crystal, symmetry, system, method, remark, result, measured
MgZnO2, "R3m, no. 160", -, PBE, without LO-TO splitting, highest Γ-point phonon frequency 528 cm⁻¹, -
Li2FeP2S6, "P312, no. 149", -, PBEsol+U, -, largest local spin magnetic moment μ_spin 3.676 μ_B, -
HfWSe2Te2, P3m1, -, rVV10, -, V/N 26.1 Å3/atom, -
TiTa2, "Fd-3m, no. 227", lattice fixed to that of HfTa2, r2SCAN, doubtful; without LO-TO splitting, highest Γ-point phonon frequency 223 cm⁻¹, -
AlB2-type ZrB2, "P6/mmm, no. 191", ε_biax = -2.4% in the (0001) plane, PBE, -, unit-cell parameter a 3.092 Å; c lattice constant 3.584 Å; crystal density 6.314 g/cm³; average nearest-neighbor distance 2.033 Å; minimum first-shell coordination distance d_min of B 1.785 Å; distance from B to its farthest first-shell neighbor 1.785 Å, "unstrained ZrB2 (P6/mmm): a = 3.169, c = 3.53 Å, density = 6.1 g/cm³ (pore-free)"
VW4Ge3Si7, Cm, -2.4% biaxial strain in the (100) plane, PET-OMat-S (machine-learned potential), -, V/N 13.5 Å3/atom, -
W2Nb2Se7Te, Pm, -, r2SCAN+D3(BJ), -, formation energy per atom -0.73 eV per atom, -
WMoS3Se, "P3m1, no. 156", at 3 GPa, PBE0@PBE, -, calculated band gap Eg 1.65 eV, -
GeBiSbS4, "I-4m2, no. 119", -, PBE, -, V/N 24.9 Å3/atom, -
AlN, Fm-3m, +3.6% shear strain between [001] and [110], PBEsol, "doubtful: differences from other cells or methods may come from unequal k-meshes, smearings or other settings", lowest optical phonon frequency at Γ (imaginary shown as negative) 461.2 cm⁻¹, -
rock-salt CsCl, -, +1% [111] uniaxial strain, TPSS, -, calculated lowest direct band-gap energy E_dir 5.618 eV, unstrained CsCl (Pm-3m): band gap = 8.2 eV
SnSiO4, "P21, no. 4", ε_biax = +1% in the (010) plane, HSE06@PBE, -, calculated band gap Eg 4.20 eV, -
NaFeSn3O8, "Cm, no. 8", -, r2SCAN, -, net magnetic moment μ 0.00 μ_B/atom, -
Ga5Al3P3As5, "P3m1, no. 156", -, PBE+D3(BJ), -, calculated lowest direct band-gap energy E_dir 1.071 eV, -
Fe5Co3Pt2, P4/mmm, -1% biaxial strain in the (001) plane, LDA, -, density of states within about 0.2 eV of the Fermi energy 0.919 states/eV per atom; spin polarisation near the Fermi level -49.56 %; largest local spin magnetic moment μ_spin 2.719 μ_B, -
WMo3S4Se4, "Pm, no. 6", ε_biax = -1% in the (001) plane, rev-vdW-DF2, -, calculated band gap Eg 0.82 eV, -
BaCdNi4O8, Imm2, -, r2SCAN, -, net magnetic moment μ 0.00 μ_B/atom, -
VCo2Ge, Fm-3m, -, PBEsol, -, density of states within about 0.2 eV of the Fermi energy 1.228 states/eV per atom; Fermi velocity averaged over the Fermi surface 1.620 10⁵ m/s; spin polarisation near the Fermi level 19.91 %; largest local spin magnetic moment μ_spin 0.974 μ_B, -
MgZn7O8, R3m, "-1.5% biaxial strain in the (10-10) plane, other dimensions held", LDA, -, average electron effective mass 0.15 m_0, -
Fe2Co2PtNi, "P4mm, no. 99", ε_biax = +1.2% in the (001) plane, PBEsol, "doubtful: the k-mesh, or the interpolation on it, may be too coarse", density of states within about 0.2 eV of the Fermi energy 0.746 states/eV per atom; spin polarisation near the Fermi level -55.41 %, -
rutile-type ZrO2, "P42/mnm, no. 136", ε_biax = -1% in the (001) plane, PBEsol, -, unit-cell parameter a 4.805 Å; c lattice constant 3.265 Å; crystal density 5.428 g/cm³; average nearest-neighbor distance 2.080 Å; minimum first-shell coordination distance d_min of O 2.080 Å; distance from O to its farthest first-shell neighbor 2.098 Å, "unstrained ZrO2 (baddeleyite, P21/c): density = 5.85 g/cm³"
Y4Pd4AlBi, "P4/m, no. 83", +3% [100] uniaxial strain, revTPSS, -, density of states within about 0.2 eV of the Fermi energy 0.601 states/eV per atom, -
K3Cu3As2, "R-3m, no. 166", ε_biax = +3% in the (0001) plane, SevenNet-0 (machine-learned potential), -, E_strain 4.135 meV per atom; mean biaxial stress (tension positive) 0.797 GPa, -
Ti3Nb3Al2C4, P-3m1, -, PBE, -, formation energy per atom -0.73 eV per atom, -
alpha-quartz SiO2, "P3221, no. 154", +2% [1-100] uniaxial strain, HSE06, -, calculated band gap Eg 7.43 eV, "unstrained SiO2 (hexagonal, P3121): band gap = 8.9 eV (direct)"
Mo2STe3, P-3m1, -, rev-vdW-DF2, -, V/N 23.3 Å3/atom, -
SiGe, "Pmma, no. 51", ε_biax = -2% in the (010) plane, PBEsol, -, V/N 20.8 Å3/atom, -
KNaCl2, P-3m1, +1.5% biaxial strain in the (0001) plane, PBE, -, hole effective mass (harmonic mean over directions) 1.614 m_0; E_strain 1.130 meV per atom; mean biaxial stress (tension positive) 0.583 GPa, -
GeHf2C2Sn, "P3m1, no. 156", -, LDA, -, density of states within about 0.2 eV of the Fermi energy 0.339 states/eV per atom, -
zinc-blende GeC, -, "(001)-plane biaxial strain: +3%, cell clamped out of plane", PBEsol, -, lowest optical phonon frequency at Γ (imaginary shown as negative) 617.3 cm⁻¹; average high-frequency dielectric constant 8.440; orientationally averaged refractive index in the long-wavelength limit 2.905; ne − no -0.046, -
SnCoGe, Pbca, -, PBE, -, V/N 18.9 Å3/atom, -
Na4SrS2F2, "P4/mmm, no. 123", -, PBE+D4, -, formation energy per atom -1.81 eV per atom, -